{"compound": "Ga5P4As", "space_group": "Cm", "method": "PET-OMAD-S (machine-learned potential)", "atomic volume [Å^3/atom]": 20.6}
{"compound": "Sn2SSe3", "space_group": "P-3m1", "system": "ordering with P-3m1 symmetry, 25% of pairs unlike", "method": "PET-MAD-S 1.6+D3(BJ) (machine-learned potential)", "ΔE vs. P3m1 order [meV/atom]": 0.535}
{"compound": "SnGeSeTe", "system": "sheet, +1.6% uniaxial strain in its plane, at right angles to a shortest lattice vector, other dimensions held", "method": "PBE+D3(BJ)", "ΔE vs. the undeformed cell [meV/atom]": 0.796, "2D uniaxial stress σ (positive in tension) [N/m]": 0.304}
{"compound": "Pd3Be2", "space_group": "Fmmm", "method": "PET-OMAD-S (machine-learned potential)", "incompressibility [GPa]": 177}
{"compound": "Bi2Pd2Ba", "space_group": "P4/mmm", "method": "PET-OMat-S (machine-learned potential)", "stiffness matrix element C44 [GPa]": 17.42, "Hill-averaged Poisson ratio": 0.353, "polycrystalline longitudinal elastic wave velocity v_l [km/s]": 2.751, "transverse acoustic velocity v_T in polycrystalline form [km/s]": 1.309, "elastic-constant Debye temperature T_D [K]": 144.4}
{"compound": "cubic lead hafnate", "space_group": "Pm-3m", "system": "at 4 gigapascals", "expt.": "PbHfO3 (Pbam) at ambient pressure: volume 14.10 Å³/atom (100 K, diffraction)", "method": "CHGNet 0.3.0 (machine-learned potential)", "atomic volume [Å^3/atom]": 14.1}
{"compound": "BiSbGa2Te6", "system": "freestanding sheet, biaxial in-plane strain ε = +1.5%", "method": "LDA", "effective mass of electrons [m0]": 0.20}
{"compound": "WMoO6", "space_group": "P21", "system": "+1.12% shear strain between [100] and [010]", "method": "HSE06@PBE", "theoretical band-gap energy [eV]": 2.92}
{"compound": "GaTi2Si", "space_group": "P6_3/mmc", "method": "PET-OMAD-S (machine-learned potential)", "atomic volume [Å^3/atom]": 16.5}
{"compound": "FeCoTe3O8", "space_group": "C2", "method": "PBE+U", "formation energy [eV atom⁻¹]": -1.53}
{"compound": "rock-salt chromium nitride", "expt.": "ordered moment 2.4 μB (for Cr, in the orthorhombic phase below the Néel point, by neutron diffraction)", "method": "PBEsol", "remark": "not the ground state", "electronic density of states near the Fermi level (within about 0.2 eV) [states/eV per atom]": 0.901, "average electron speed at the Fermi level [10⁵ m/s]": 3.172, "spin polarization P close to the Fermi level [%]": 30.80, "largest local spin magnetic moment μ_spin [μ_B]": 1.387}
{"compound": "thallium chloride", "space_group": "Cmcm", "system": "ε_biax = +1% in the (100) plane", "expt.": "unstrained TlCl (Pm-3m): hole mass 0.58 m_e (along [100], polaron mass, X point, parallel to 100, cyclotron resonance)", "method": "PBE", "harmonic average of the effective mass of holes over crystal directions [m0]": 0.480}
{"compound": "WCrN2", "space_group": "Pmm2", "system": "-1% [010] uniaxial strain", "method": "PBE", "theoretical band-gap energy [eV]": 0.00}
{"compound": "niobium phosphide", "space_group": "P-6m2", "expt.": "NbP (I41md): bulk modulus 207 GPa (synchrotron XRD in a diamond anvil cell)", "method": "PBEsol", "incompressibility [GPa]": 200}
{"compound": "YScN2", "space_group": "P4/mmm", "method": "PBEsol", "remark": "without LO-TO splitting", "highest phonon wavenumber at q = 0 (without LO–TO splitting) [cm^-1]": 527}
{"compound": "Cd5S3Se2", "space_group": "I-4m2", "method": "Stillinger-Weber (force field)", "atomic volume [Å^3/atom]": 25.9}
{"compound": "Ga4Sb3Bi", "space_group": "P-4m2", "method": "PBE", "formation energy [eV atom⁻¹]": -0.13}
{"compound": "defect chalcopyrite mercury indium selenide", "system": "ε_biax = -0.75% in the (001) plane", "method": "PBE", "remark": "without LO-TO splitting", "highest phonon wavenumber at q = 0 (without LO–TO splitting) [cm^-1]": 203}
{"compound": "Fe2Mn", "space_group": "C2/m", "system": "-0.75% [100] uniaxial strain", "method": "vdW-DF-cx", "remark": "doubtful", "theoretical band-gap energy [eV]": 0.00}
{"compound": "L10 FeNi", "space_group": "P4/mmm", "method": "r2SCAN", "lowest zone-center optical phonon frequency (negative if imaginary) [cm^-1]": 209.7}
{"compound": "Ga3Sc4BN8", "space_group": "Pm", "system": "at 6 gigapascals", "method": "GLLB-SC", "harmonic average of the effective mass of holes over crystal directions [m0]": 1.281}
{"compound": "TaSe2", "space_group": "P63/mmc", "system": "at 4 GPa", "method": "LDA", "electronic density of states near the Fermi level (within about 0.2 eV) [states/eV per atom]": 0.820}
{"compound": "BaCdF2Cl2", "space_group": "R-3m", "method": "GLLB-SC", "theoretical E_g (direct) [eV]": 6.844}
{"compound": "MgO", "space_group": "Fm-3m", "system": "+1.5% uniaxial strain along [110]", "expt.": "unstrained MgO (Fm-3m): volume 9.34 Å³/atom (diffraction)", "method": "rigid-ion Morse (force field)", "atomic volume [Å^3/atom]": 9.6}